First-principles data

NaAlSi (P4/nmm, No. 129) ((110) in-plane biaxial strain of +1%, no out-of-plane cell relaxation) was studied in DFT-PBE (remark: without LO-TO splitting), where its highest phonon wavenumber at q = 0 (without LO–TO splitting) equals 388 cm-1. Within rVV10, γ-germanium telluride (Pnma, No. 62) is found to have a calculated lowest direct bandgap of 0.714 eV. Within DFT-PBE, Tl5RbCl5Br (Pmmm) (-2.4% biaxial strain in the (001) plane) is found to have a m_e* of 0.37 mₑ. tetragonal NbRu (at 15 gigapascals) was studied in DFT-PBEsol, where its Fermi velocity averaged over the Fermi surface equals 4.925 10⁵ m/s. Within DFT-PBE, Ga2AlAs3 (Imm2, No. 44) ((001) biaxial strain, ε = +0.75%) is found to have a calculated energy band gap of 0.5 eV. A freestanding sheet of HfZrSe4 (uniaxial ε = +3% along the shortest lattice translation) was studied in DFT (LDA) (remark: doubtful: the gap is so narrow that the bands may be inverted), where its m_e* equals 0.28 mₑ. Within DFT-PBEsol, RuRhCo6 (Pmm2, No. 25) is found to have a V/N of 11 Å³ per atom. vacancy-ordered double perovskite K2PtBr6 (Fm-3m) was studied in revPBE, where its V/N equals 36 Å³ per atom. When it is measured, the volume is 30.80 Å³/atom (diffraction). manganese aluminum (MnAl) (P4/mmm, No. 123) was studied in revTPSS, where its calculated energy band gap equals 0.0 eV. CdGePAs (R3m, No. 160) (at 2 gigapascals) was studied in DFT (LDA), where its V/N equals 23 Å³ per atom. TaCoAl2 (Fmmm, No. 69) ([010] axis strained uniaxially by -1.6%) was studied in DFT-PBEsol, where its net magnetic moment μ equals 0.0 μB per atom. Pt2CoNi (I-4m2) (on the lattice of Fe2CoNi) was studied in revPBE, where its net magnetic moment μ equals 0.6 μB per atom. Li4Pt2AgAl (R-3m, No. 166) was studied in MACE-MPA-0 (machine-learned potential), where its V/N equals 14 Å³ per atom. W6Mo (Fmmm, No. 69) ([010] axis strained uniaxially by +0.75%) was studied in DFT-PBEsol, where its electronic DOS in a window of about ±0.2 eV centered on the Fermi energy equals 0.470 states/eV per atom, its energy relative to the unstrained structure equals 1.011 meV atom⁻¹ and its uniaxial stress (tension positive) equals 3.172 GPa. Within DFT-PBEsol, CrTaNbC3 (Amm2, No. 38) (ferromagnetic) is found to have a ΔH_f of -0.3 eV per atom. Within PET-OMat-S (machine-learned potential), Ta3Ge2Si4 (C2, No. 5) ([100] axis strained uniaxially by +1%) is found to have an energy relative to the unstrained structure of 1.400 meV atom⁻¹ and a uniaxial stress (tension positive) of 2.803 GPa. Sc2Ni2SnS (R3m, No. 160) was studied in PET-OMat-S (machine-learned potential), where its ΔH_f equals -0.8 eV per atom. NaAsF4 (Cmmm) was studied in PET-MAD-S 1.6 (machine-learned potential), where its ΔH_f equals -2.4 eV per atom. Within DFT (LDA), orthorhombic palladium monosilicide is found to have a cell length a of 5.514 Å, a lattice parameter b of 3.447 Å, a c lattice constant of 6.035 Å, a ρ of 7.790 g/cm³ and a ⟨d_NN⟩ of 2.416 Å. Experimentally, it has a = 5.617, b = 3.391, c = 6.153 Å (diffraction, on the paper's own axes) and a density of 7.693 g/cm³ (MnP type, X-ray density). In2GaAlSb4 (P3m1, No. 156) was studied in DFT-r2SCAN, where its V/N equals 32 Å³ per atom. InBNP (P3m1) (on the lattice of GaBNP) was studied in DFT-PBE, where its bulk modulus B equals 238 GPa. VZn3 (Pm-3m) (-3% biaxial strain in the (001) plane) was studied in DFT-PBE, where its electronic DOS in a window of about ±0.2 eV centered on the Fermi energy equals 0.492 states/eV per atom, its Fermi velocity averaged over the Fermi surface equals 3.552 10⁵ m/s, its energy relative to the unstrained structure equals 16.33 meV atom⁻¹ and its avg. in-plane stress (+ = tension) equals -6.798 GPa. Within vdW-DF-cx, zinc-blende gallium arsenide ([111] axis strained uniaxially by +2%) (remark: without LO-TO splitting) is found to have a highest phonon wavenumber at q = 0 (without LO–TO splitting) of 259 cm-1. As measured, unstrained GaAs (F-43m) has a highest zone-centre phonon of 267.5 cm⁻¹ (zone-centre TO phonon). Within DFT-r2SCAN, VAl2F9 (Cmcm, No. 63) is found to have a net magnetic moment μ of 0.0 μB per atom.